Computed values

r²SCAN run on ScNiAl [P63/mmc, hexagonal] finished: volume per atom = 15.9 Å3/atom
r²SCAN run on CaLuSeS [R3m, rhombohedral] finished: softest optical mode frequency at q = 0 (negative if unstable) = 134.2 cm⁻¹
GGA-PBEsol run on LuIn3O4F4 [P1] finished: bulk elastic modulus = 121 GPa
HSE run on NaLiZnSnSe4 [Pc] finished: CBM effective mass = 0.28 m_0
HSE run on BaSrAlGe [Amm2] (remark: without LO-TO splitting) finished: highest Γ-point phonon frequency = 259 cm⁻¹
r²SCAN run on Mn9CoPt2 [P-3m1, trigonal] (remark: not the ground state) finished: DOS within ~0.4 eV of EF = 0.979 states/eV per atom, spin polarisation near the Fermi level = -1.77 %, maximum spin magnetic moment on a single atom = 3.426 μB
PET-OMat-S (machine-learned potential) run on Ca2ZnNi2 [Immm, orthorhombic] finished: G_VRH = 29.67 GPa, E_VRH = 76.57 GPa, Poisson's ratio (Hill) = 0.290, speed of sound (longitudinal, polycrystalline) = 4.701 km s⁻¹, vt (polycrystal) = 2.555 km s⁻¹, ΘD (elastic) = 316.9 K
MS-PBEl run on MnNi3Ga2 [P-3m1, trigonal], -0.75% (0001) biaxial strain finished: calculated band gap Eg = 0.00 eV
GGA-PBEsol run on Ag3BiTe4 [C2/m, monoclinic] finished: volume per atom = 26.4 Å3/atom
r²SCAN run on Ga3AlN3Sb [Cm, monoclinic], +1.2% (001) biaxial strain finished: volume per atom = 14.7 Å3/atom
GAM run on trigonal BaSi2 [P-3m1] (remark: doubtful) finished: volume per atom = 24.5 Å3/atom [experimental value: volume 25.20 Å³/atom (diffraction)]
HSE run on Cd6Te5Se [Cm, monoclinic] finished: E_form = -0.62 eV per atom
LDA run on AuAlS2 [R-3m] finished: ΘD (elastic) = 280.1 K
r²SCAN run on KLiPdCl6 [P312, trigonal], -2.4% (11-20) biaxial strain (remark: without LO-TO splitting) finished: highest Γ-point phonon frequency = 349 cm⁻¹
LDA (VWN) run on K3YLu2Te6 [C2/m, monoclinic] (remark: doubtful: it includes the strain energy of another functional's geometry) finished: energy of mixing ΔE_mix (reference states: KLuTe2 and KYTe2, both in space group R-3m) = 0.599 meV atom⁻¹
r²SCAN run on Ag2CdSnSeSTe2 [Cm, monoclinic] finished: volume per atom = 29.9 Å3/atom
rVV10 run on beryllium sulfide [P4/nmm, tetragonal] finished: Γ-point frequency of the computational cell's topmost phonon branch = 667.2 cm⁻¹
GGA-PBEsol run on strontium orthogermanate [I4/mmm, tetragonal], +1% (001) biaxial strain (remark: without LO-TO splitting) finished: highest Γ-point phonon frequency = 571 cm⁻¹
GGA-PBEsol run on Li2MgGeSe2S2 [C2, monoclinic] finished: volume per atom = 22.3 Å3/atom
LDA run on BaSr3S4 [P4/mmm] finished: volume per atom = 27.1 Å3/atom
MACE-MPA-0 (machine-learned potential) run on Sr2Co3Ge [R-3m, rhombohedral] finished: elastic modulus C44 = 23.62 GPa, Poisson's ratio (Hill) = 0.328, speed of sound (longitudinal, polycrystalline) = 4.137 km s⁻¹, vt (polycrystal) = 2.093 km s⁻¹, ΘD (elastic) = 266.4 K
vdW-DF3-opt1 run on InGa2AlAs4 [R3m, rhombohedral] finished: volume per atom = 24.0 Å3/atom
PET-OMat-S (machine-learned potential) run on Li2MgCdN2 [R3m, rhombohedral] finished: softest optical mode frequency at q = 0 (negative if unstable) = 156.8 cm⁻¹, directionally averaged lattice thermal conductivity κL at 300 K = 3.639 W/m-K, lattice thermal conductivity perpendicular to the c axis at 300 K = 3.502 W/m-K, κph ∥ c at 300 K = 3.912 W/m-K, direction-averaged lattice contribution to the thermal conductivity at 300 K with every element isotopically pure = 3.739 W/m-K
HSE run on TaPt [Pmma, orthorhombic] finished: bulk elastic modulus = 268 GPa
r²SCAN run on CuAu-ordered copper indium sulfide [P-4m2, tetragonal], +1% (100) biaxial strain finished: softest optical mode frequency at q = 0 (negative if unstable) = 66.76 cm⁻¹
r²SCAN run on Mo2IrRh [P4/mmm, tetragonal], +1.6% (001) biaxial strain finished: DOS within ~0.2 eV of EF = 0.488 states/eV per atom, average Fermi velocity = 7.193 10⁵ m/s, E_strain = 12.08 meV atom⁻¹, ⟨σ∥⟩ (tension positive) = 8.390 GPa
WC run on Sc3C2 [P-3m1], at 10 GPa finished: DOS within ~0.2 eV of EF = 0.372 states/eV per atom
MS1 run on CaLiIn5 [P4/mmm, tetragonal] (remark: doubtful: it includes the strain energy of another functional's geometry) finished: E_form = -0.30 eV per atom
rSCAN run on Zn2SeS [P-4m2, tetragonal] finished: calculated band gap Eg = 2.15 eV
r2SCAN+SOC run on Nb3B4 [Immm, orthorhombic], -2.4% (100) biaxial strain finished: DOS within ~0.2 eV of EF = 0.262 states/eV per atom, E_strain = 25.09 meV atom⁻¹, ⟨σ∥⟩ (tension positive) = -16.73 GPa
SG4 run on InGaAs2 [Cm], +1.5% biaxial strain in the (001) plane (remark: without LO-TO splitting) finished: highest Γ-point phonon frequency = 246 cm⁻¹
r²SCAN run on VRu3O8 [Immm] finished: DOS within ~0.4 eV of EF = 0.527 states/eV per atom